| compound | space group | system | method | remark | magnetic moment per atom [Bohr magnetons per atom] | experiment |
|---|---|---|---|---|---|---|
| FeGa5 | I4/mcm | - | LDA | - | 0.12 | - |
| Ru-Rh-Co compound Ru$_4$Rh$_3$Co | Pm | - | BEEF-vdW | - | 0.24 | - |
| CaAg$_2$CuF$_8$ (calcium silver copper fluoride) | I$\bar{4}$ | with the lattice vectors of BaAg$_2$CuF$_8$ | LDA | - | 0.00 | - |
| Sr$_2$Rh$_4$NiSb$_3$ (strontium rhodium nickel antimonide) | P$\bar{4}$m2 | - | PBEsol | - | 0.06 | - |
| Mn6BGe2 | P-62m | +1.5% uniaxial strain along [11-20] | PBEsol | - | 0.78 | - |
| OsTlBr$_6$ (osmium thallium bromide) | R$\bar{3}$m | -1.5% uniaxial deformation along [11$\bar{2}$0] | PBEsol | - | 0.00 | - |
| Hf$_4$VS$_8$Te$_2$ | P3m1 | - | rVV10 | - | 0.08 | - |
| Rb2MnCl6 | Fm-3m | spins tetrahedral | HSE06 | - | 0.00 | - |
| FeNbF6 | Fm-3m | - | PBEsol | - | 0.38 | - |
| CdCoAl$_4$O$_8$ (cadmium cobalt aluminum oxide) | F$\bar{4}$3m | with the lattice vectors of CoCuAl$_4$O$_8$ | PBEsol | - | 0.21 | - |
| inverse Heusler Fe2CoSi | F-43m | +2% biaxial strain in the (001) plane | HSE06 | doubtful: the run may have ended in a false, metastable or unconverged electronic or spin state | 1.59 | unstrained Fe2CoSi (inverse Heusler Xa (Hg2CuTi type), F-43m): saturation moment per atom 1.248 μB |
| BaEuAg$_2$Cu$_2$Ge$_4$ | C222 | -1% uniaxial deformation along [001] | r2SCAN | - | 0.68 | - |